Computed values

DFT (PBEsol) gives a rhombohedral HgGa4As4S(11-20) slab (space group R3m) (8.0 Å film) a surface energy γ of 0.6 J/m².

DFT (PBEsol) gives monoclinic TiCo6Si5 (space group P2/m) a density of states within about 0.4 eV of the Fermi energy of 0.703 states/eV per atom, a spin polarization around the Fermi energy of -3.38 % and a maximum local spin moment of 0.487 μB.

hybrid DFT (HSE06) gives tetragonal ordered ScHf0.5Zr1.5Zn3 (space group I4mm) a density of states within about 0.4 eV of the Fermi energy of 0.492 states/eV per atom and a ΔE_mix vs. P4/mmm ScZr2Zn3 and P4/mmm ScHf2Zn3 of -0.646 meV/atom.

DFT (PBEsol) predicts that a trigonal Mg2Sc3Pd4(0001) slab (space group P-3m1) (8.7 Å film) has a surface energy γ of 1.1 J/m².

hybrid DFT (HSE06) gives a neutral interstitial Li atom in rhombohedral MgBiO3 (space group R-3) (70-atom cell) a theoretical electronic gap between occupied and empty levels of 0.000 eV.

DFT (PBEsol) gives a tetragonal YHfCu4(101) slab (space group P4/mmm) (9.3 Å film) a work function of 4.3 eV.

DFT (r2SCAN) gives CsLaCdTe3 (space group Cmcm) a lattice constant a of 4.699 Å, a b lattice parameter of 17.03 Å and a c-axis lattice parameter of 12.31 Å. As measured, it has a = 4.639, b = 16.702, c = 12.168 Å (293 K, diffraction, on the paper's own axes).

SCAN+rVV10 predicts that tetragonal V2Rh9Al (space group P4/mmm) has a density of states within about 0.4 eV of the Fermi energy of 0.745 states/eV per atom.

r2SCAN+SOC gives Ta replacing Sc in tetragonal Sc2Pd8Te (space group P4/mmm) (1 in 6) a density of states within about 0.4 eV of the Fermi energy of 0.275 states/eV per atom.

DFT (PBEsol) gives a neutral S-on-Mo antisite in a sheet of WMoS4 (24-atom cell) a theoretical maximum gap around the Fermi energy of 0.713 eV and a theoretical electronic gap between occupied and empty levels of 0.333 eV.

DFT (r2SCAN) gives monoclinic YAgTeSe (space group P2/m) a me* of 0.36 m_0.

HISS predicts that orthorhombic InSbTe3 (space group Pnma) has a me* of 0.32 m_0.

M11 predicts that a neutral Zr vacancy (site 3 of 3) in HfZr3S4Se4 (space group P1) (24-atom cell) has a theoretical maximum gap around the Fermi energy of 5.886 eV and a theoretical electronic gap between occupied and empty levels of 5.886 eV.

hybrid DFT (HSE06) predicts that a rhombohedral Co3Ni(11-20) slab (space group R-3m) (4.9 Å film) has a net spin moment of 1.7 μB/atom.

DFT (r2SCAN) gives ZnB2CrO6 (space group R-3) a maximum local spin moment of 1.891 μB.

DFT-LDA gives cubic ordered Zr3In0.5Al0.5 (space group Pm-3) a density of states within about 0.4 eV of the Fermi energy of 1.149 states/eV per atom.